{"formula": "Al2GaAs2P", "sg": "Cm, No. 8", "xc": "DFT (PBE)", "ΔEf [eV/atom]": -0.48}
{"formula": "zirconium silicate", "sg": "C2, No. 5", "xc": "DFT (PBEsol)", "Zr–neighbour distance averaged over the 4 closest atoms [Å]": 1.946}
{"formula": "GaInCu2O4", "sg": "P-3m1, No. 164", "xc": "SevenNet-0 (machine-learned potential)", "C44 [GPa]": 13.66}
{"formula": "boron antimonide", "case": "Ge-for-B substitution (Ge_{B}) in a sheet, 1/16 substitution", "xc": "DFT (PBEsol)", "IP [eV]": 4.71}
{"formula": "PtZrSi2", "sg": "Pmn2_1, No. 31", "case": "(100) surface plane, 4.1 Å thick film", "xc": "DFT-LDA", "electronic DOS in a window of about ±0.2 eV centered on the Fermi energy [states/eV per atom]": 0.459}
{"formula": "chalcopyrite copper gallium sulfide", "sg": "I-42d, No. 122", "xc": "DFT (PBE)", "average volume per atom [A^3/atom]": 19.2, "experimental value": "volume 18.75 Å³/atom (diffraction)"}
{"formula": "B82-Zr2Al", "sg": "P63/mmc", "case": "neutral Al vacancy, 36-atom cell", "xc": "DFT (PBEsol)", "electronic DOS in a window of about ±0.4 eV centered on the Fermi energy [states/eV per atom]": 1.008}
{"formula": "dibarium nitride", "sg": "R-3m, No. 166", "case": "(11-20) surface plane, 8.1 Å thick film", "xc": "DFT (PBEsol)", "work function φ [eV]": 0.34}
{"formula": "GaAlLi2O4", "sg": "C222_1, No. 20", "xc": "MACE-MPA-0 (machine-learned potential)", "Hill shear modulus [GPa]": 48.26, "Hill-averaged Young's modulus [GPa]": 122.5, "maximum zone-centre vibrational frequency of the computational cell [1/cm]": 781.0, "alloy formation enthalpy from the P41212 parent compounds LiAlO2 and LiGaO2 [meV/atom]": 1.738, "isotropic Poisson ratio (VRH)": 0.269, "polycrystalline longitudinal elastic wave velocity vl [km/s]": 6.913}
{"formula": "Fe3Mn", "sg": "P-6m2, No. 187", "xc": "MEAM (force field)", "average volume per atom [A^3/atom]": 11.9}
{"formula": "CuAg", "sg": "C2/m, No. 12", "case": "(001) surface plane, 17.2 Å thick film", "xc": "DFT (PBEsol)", "electronic DOS in a window of about ±0.2 eV centered on the Fermi energy [states/eV per atom]": 0.302}
{"formula": "AlB2P3", "sg": "P3m1, No. 156", "case": "(11-20) surface plane, 5.1 Å thick film", "xc": "PET-OMAD-S+D3(BJ) (machine-learned potential)", "surface formation energy [J/m²]": 1.55}
{"formula": "In3GaSe3S", "sg": "Pm", "xc": "PBE+D3(BJ)", "ΔEf [eV/atom]": -0.52}
{"formula": "VTiC2", "sg": "R-3m, No. 166", "case": "(10-10) surface plane, 5.2 Å thick film", "xc": "DFT (PBE)", "work function φ [eV]": 4.07}
{"formula": "diamond (carbon)", "case": "(110) surface plane, H-terminated 11.4 Å slab", "xc": "SCC-DFTB+LJ (tight binding)", "theoretical Eg^dir [eV]": 7.165, "experimental value": "bulk C (diamond, Fd-3m): smallest direct gap 7.3 eV"}
{"formula": "manganese(II) oxide", "case": "(001) surface slab, roughly 11 Å in thickness, outermost Mn sites occupied by Cu", "xc": "DFT (PBEsol)", "magnetization M [Bohr magnetons per atom]": 1.32}
{"formula": "NbNiAl2", "sg": "I-4m2", "case": "(100) surface, 7.5 Å film", "xc": "MACE-MPA-0 (machine-learned potential)", "surface formation energy [J/m²]": 1.67}
{"formula": "bismuth oxybromide", "case": "Zn-for-Bi substitution (Zn_{Bi}) in a sheet, 1/8 substitution", "xc": "DFT (PBEsol)", "cell length a [Å]": 3.856, "thickness t measured between outermost atomic centres [Å]": 5.678, "mean dopant-site bond length (CN = 4) [Å]": 2.026, "relative change in area per atom [%]": -1.799}
{"formula": "Ga4FeAgSe8", "sg": "C2, No. 5", "case": "neutral vacancy on the Se sublattice (V_{Se}) (site 2 of 4), 28-atom cell, μi = μi(pure element)", "xc": "r2SCAN meta-GGA", "remark": "doubtful: it includes the strain energy of another functional's geometry", "energy of formation [eV]": 1.84}
{"formula": "ferric oxide", "sg": "R-3c, No. 167", "xc": "DFT (PBEsol)", "electronic DOS in a window of about ±0.2 eV centered on the Fermi energy [states/eV per atom]": 0.791, "electron spin polarization in an energy window around EF [%]": -98.51, "maximum local spin moment [μ_B]": 0.939, "experimental value": "Fe2O3 (hematite, R-3c): ordered moment 4.9 μB (for Fe, bulk)"}
{"formula": "AlGaN2", "sg": "Cm, No. 8", "case": "Zn-for-Al substitution (Zn_{Al}) (site 1 of 3), 1/9 substitution", "xc": "DFT (PBEsol)", "remark": "doubtful", "net magnetic moment of the simulation cell (spin only) [μ_B]": 0.180, "maximum local spin moment [μ_B]": 0.028}
{"formula": "stannous fluoride", "sg": "P4_12_12, No. 92", "case": "(001) surface plane, 8.5 Å thick film", "xc": "HSE06@PBE", "theoretical bandgap [eV]": 4.84}
{"formula": "germanium phosphide", "sg": "C2/m, No. 12", "xc": "PBE+D3", "hole effective mass (harmonic mean over directions) [m_0]": 0.167}
{"formula": "Mo2SSeTe2", "sg": "P3m1, No. 156", "case": "Fe-for-Mo substitution (Fe_{Mo}) (next to 6 Te), 1/8 substitution", "xc": "vdW-DF-C09", "theoretical HOMO-LUMO energy gap ΔEHL [eV]": 0.000}